Formula; Space group; Case; measured; Theory; Remark; Result
CoGeOS; P4/nmm; -; -; PBEsol+DMFT; -; "largest paramagnetic-state d-shell local moment at long times 0.477 Bohr magnetons; maximum instantaneous local moment of a d shell 1.576 Bohr magnetons; quasiparticle mass renormalization 1.804"
ordered Ga2Si1.5Ge0.5O7; No. 166; -; -; PBEsol; -; "absorption edge at α = 10 μm⁻¹ 3.885 eV; reflectance at 589 nm 14.41 %; RI at 589 nm 2.224; extinction coefficient κ (λ = 589 nm) 0.000; RI at 193 nm 2.200; extinction coefficient κ (λ = 193 nm) 0.485"
Ba1 F6 Mo1; No. 148; -; -; PET-OMat-S (machine-learned potential); without LO-TO splitting; ω_max(Γ) 607 1/cm
S2 Sc1 Sr1; No. 166; -; -; PBEsol; -; incompressibility 78 GPa
β-nickel diphosphate; -; -; density = 4.1698 g/cm³ (β, single crystal, 853 K, X-ray density, high-temperature Weissenberg X-ray); r2SCAN; -; "volumetric mass density 4.226 g/cm3; average nearest-neighbour interatomic distance 1.617 Å; unit-cell edge length a 6.406 Å; lattice constant b 8.222 Å; lattice parameter c 4.457 Å; lattice angle β of the conventional cell 102.8 deg"
O1 Sr2 Te1; No. 129; pressure: 8 GPa; -; MS2; -; theoretical smallest direct gap 1.880 eV
ScTiMn4; P4/mmm; -; -; PBEsol; -; "D(E) averaged from about 0.2 eV below to about 0.2 eV above E_F 1.031 states/eV per atom; DOS spin polarization near E_F 17.23 %; largest on-site spin moment 0.890 Bohr magnetons"
C32H34N2O2Te2; No. 2; -; -; rVV10; -; softest optical mode frequency at q = 0 (negative if unstable) 32.39 1/cm
Mg2CuAlTe4; I-42m; -; -; r2SCAN; -; "volumetric mass density 4.424 g/cm3; average nearest-neighbour interatomic distance 2.666 Å; unit-cell edge length a 6.230 Å; lattice parameter c 12.56 Å; average Te-site bond length (4 nearest neighbors) 2.707 Å"
C5 Fe1 Se5; No. 15; biaxially strained by +1% in the (100) plane; -; HSE06; -; theoretical bandgap energy 2.23 eV
Cu1 Ni1 Y1; No. 51; biaxially strained by -1% in the (100) plane; -; r2SCAN+rVV10; -; "D(E) averaged from about 0.2 eV below to about 0.2 eV above E_F 0.639 states/eV per atom; E_strain 1.110 meV atom⁻¹; mean in-plane stress σ_∥ (positive = tensile) -0.971 GPa"
Al4 Cu1 Ir5; No. 123; -; -; LDA; doubtful: it includes the strain energy of another functional's geometry; E_f -0.77 eV atom⁻¹
C1 O1 V2; No. 194; -; -; PBEsol; -; "D(E) averaged from about 0.2 eV below to about 0.2 eV above E_F 0.630 states/eV per atom; polycrystalline shear modulus in the Voigt-Reuss-Hill approximation 115.8 GPa; Young's modulus E in the Hill approximation 304.4 GPa; stiffness matrix element C11 444.9 GPa; stiffness matrix element C12 177.8 GPa; stiffness matrix element C13 188.9 GPa"
tin ditelluride; No. 227; -; -; r2SCAN; -; "D(E) averaged from about 0.4 eV below to about 0.4 eV above E_F 0.572 states/eV per atom; polycrystalline shear modulus in the Voigt-Reuss-Hill approximation 11.05 GPa; Young's modulus E in the Hill approximation 28.79 GPa; stiffness matrix element C11 38.27 GPa; stiffness matrix element C12 17.37 GPa; stiffness matrix element C44 11.47 GPa"
As4 Co3 Ir1 Ti4; No. 215; -; -; GW (G0W0@HSE06); -; theoretical bandgap energy 1.55 eV
ScICl; P1; Cm order; -; rev-vdW-DF2; -; atomic volume 28.3 Å^3/atom
Ga1 Rh1 V6; No. 200; -; -; PET-OMAD-S (machine-learned potential); -; "longitudinal sound speed in the polycrystalline material 6.212 km/s; transverse sound velocity v_t of the polycrystalline aggregate 3.212 km/s; Debye temperature from elastic constants 453.8 K"
Pd1 Pt1 Ru6; No. 225; -; -; HSE06; doubtful: it includes the strain energy of another functional's geometry; E_f 0.18 eV atom⁻¹
Hf3ZrO8; P-42m; -; -; PBEsol; -; "softest optical mode frequency at q = 0 (negative if unstable) 82.97 1/cm; mean high-frequency relative permittivity 5.251; direction-averaged n(0) 2.292; extraordinary minus ordinary refractive index -0.109"
Ge1 S1 U1; No. 139; -; Ge1 S1 U1 (P4/nmm): ordered moment = 1.26 μB (for U, 4 K, neutron powder diffraction); HSE06; -; "D(E) averaged from about 0.2 eV below to about 0.2 eV above E_F 0.202 states/eV per atom; DOS spin polarization near E_F 20.70 %; largest on-site spin moment 1.898 Bohr magnetons"
Hf1 Se4 Ta1; No. 164; -; -; vdW-DF3-opt2; -; theoretical bandgap energy 0.00 eV
Ga4 N1 P3; No. 221; -; -; LAK; doubtful; D(E) averaged from about 0.2 eV below to about 0.2 eV above E_F 0.447 states/eV per atom
C6H4BCl3N2Se; No. 12; pressure: 4.5 GPa; -; PET-OMAD-S+D3(BJ) (machine-learned potential); -; softest optical mode frequency at q = 0 (negative if unstable) 82.07 1/cm
niobium(V) oxybromide; No. 39; -; -; PET-OMat-S+D3(BJ) (machine-learned potential); -; atomic volume 31.5 Å^3/atom
Co1 Ru7 W2; No. 156; -; -; PBEsol; -; theoretical bandgap energy 0.00 eV
ordered In0.5Al1.5S0.5Te2.5; No. 8; pressure: 1.5 GPa; -; r2SCAN+rVV10; -; direction-averaged hole mass m_h (harmonic mean) 0.740 m0
Ga4 Mn1 Mo3; No. 123; -; -; PBEsol; "not the ground state; doubtful"; volumetric mass density 8.917 g/cm3
Ag5 Cu1 Ni4; No. 123; -; -; PBEsol; -; "stiffness matrix element C13 142.8 GPa; stiffness matrix element C33 179.9 GPa; stiffness matrix element C44 85.86 GPa; largest on-site spin moment 0.303 Bohr magnetons; polycrystalline Poisson's ratio ν (Hill average) 0.353; longitudinal sound speed in the polycrystalline material 4.686 km/s"
ordered Sb2S0.5Se1.5Te; No. 160; biaxially strained by -2% in the (0001) plane; -; HSE06+D3; -; ε_⊥ (normal to the (0001) plane) 2.047 %
C10H4Cl5NO2S; No. 2; -; -; r2SCAN+D3(BJ); -; longest S–neighbour distance in the first coordination sphere 1.776 Å
Ag3AuCd2O8; P-1; -2.4% biaxial strain in the (010) plane; -; r2SCAN; -; "longest Ag–neighbour distance in the first coordination sphere 2.014 Å; ε_⊥ (normal to the (010) plane) 2.552 %"
Fe2 Ge2 Y1; No. 139; (001) in-plane biaxial strain of +2.25%, no out-of-plane cell relaxation; -; PBEsol; -; "average nearest-neighbour interatomic distance 2.491 Å; shortest center-to-vertex distance in the Fe coordination polyhedron 2.327 Å; longest Fe–neighbour distance in the first coordination sphere 2.327 Å"